With DFT-PBEsol, we obtain for hexagonal WSi2 (P6222) (+1.6% uniaxial strain along [11-20]) (remark: without LO-TO splitting) a highest zone-center phonon of 422 cm-1. Experiment gives WSi2 (I4/mmm) a highest zone-centre phonon of 450 cm⁻¹ (film, Raman scattering).
With r2SCAN+D4, we obtain for GaS (gallium monosulfide) (Pnnm) (+2% uniaxial strain along [100]) an energy relative to the unstrained cell of 0.200 meV/atom and a uniaxial stress, positive in tension of 0.156 GPa.
Calculations on 1T-silicon ditelluride (-1% uniaxial strain along [11-20]) with HSE06+D3(BJ) yield a density of states within about 0.2 eV of the Fermi level of 0.303 states/eV per atom, a mean Fermi velocity of 5.809 10⁵ m/s, an energy relative to the unstrained cell of 0.234 meV/atom and a uniaxial stress, positive in tension of -0.489 GPa.
With DFT (LDA), we obtain for WRu2Li (Fm-3m) (on the lattice of WRu2Zn) a density of states within about 0.2 eV of the Fermi level of 0.743 states/eV per atom and a mean Fermi velocity of 4.031 10⁵ m/s.
With PET-OMat-S (machine-learned potential), we obtain for Mo4GaGeC2 (P-6m2) a lowest optical phonon at the zone centre (negative if imaginary) of 75.92 cm⁻¹.
Calculations on WGe (P4/nmm) with PET-MAD-S 1.6 (machine-learned potential) yield a volume of 15.1 Å³/atom.
With PET-OMat-S (machine-learned potential), we obtain for NaYOsH6 (F-43m) (at 8 GPa) (remark: without LO-TO splitting) a highest zone-center phonon of 1955 cm-1.
With vdW-DF3-opt2, we obtain for AgBrCl (P21/m) (+1% uniaxial strain along [010]) a density of states within about 0.2 eV of the Fermi level of 0.714 states/eV per atom.